Calculated properties

[HSE06] (0 0 1)-oriented O4TiZr surface in P2/c, no. 13, 5.1 Å thin film (remark: doubtful: the cells may differ in a second way, such as a distortion that only some of them made, so their differences needn't come from the stated change): calculated band gap = 4.2 eV [expt.: bulk O4TiZr (alloy, Pbcn): band gap = 3.65 eV (diffuse reflectance at room temperature)]
[PW91] CdO4SnZn in Pmma, no. 51: calculated band gap = 0.6 eV
[r2SCAN+rVV10] (11-20)-oriented CdPbSeTe surface in R3m, no. 160, 4.3 Å thin film (remark: doubtful: it includes the strain energy of another functional's geometry): γ_surf = 0.3 J/m2
[PET-OMat-S (machine-learned potential)] Al6IrNi2Ru3 in P4mm, no. 99, neutral Al_Ni (site 2 of 2), 24 atoms per supercell, pure elements as reference: E_form = 1.2 eV
[PET-OMat-S (machine-learned potential)] Al2InN5Sc2 in R-3m, no. 166: B_0 = 200 GPa
[PBE0@PBE] Cd2PI in P3m1, (11-20) surface, 8.7 Å film: CBM depth below vacuum = 3.3 eV
[PBEsol] diamond cubic Si in Fd-3m, (110) surface, 9.6 Å film, hydrogen-capped: CBM depth below vacuum = 3.7 eV
[HSE06@PBE] (0001)-oriented α-quartz O2Si surface in P3_221, no. 154, 12.7 Å thin film: calculated smallest valence-to-conduction band gap at the same k-point = 5.755 eV [expt.: bulk O2Si (P42/mnm): optical gap = 8.75 eV (single crystal, 290 K, optical absorption threshold)]
[PW91] SeTeZr in R3m, no. 160, nanosheet, thickness of 3 layers: CBM depth below vacuum = 5.3 eV
[LDA] Zn8S7Se in P3m1, As substituting for S (site 6 of 7), 1 in 21: cell length a = 3.771 angstrom, c = 24.83 angstrom, ⟨d⟩ from the doped site to its 4 NNs = 2.351 angstrom, relative change in volume per atom = 0.481 %
[PBEsol] CNNb2 in R-3m, no. 166: density of states within about 0.2 eV of the Fermi energy = 0.314 states/eV per atom, average v_F = 7.262 10⁵ m/s
[PBE] Mo3RuSi4 in P-6m2, no. 187 (remark: doubtful: it includes the strain energy of another functional's geometry): excess enthalpy over a mechanical mixture of P-6m2 RuSi and P-6m2 MoSi = -34.96 meV atom⁻¹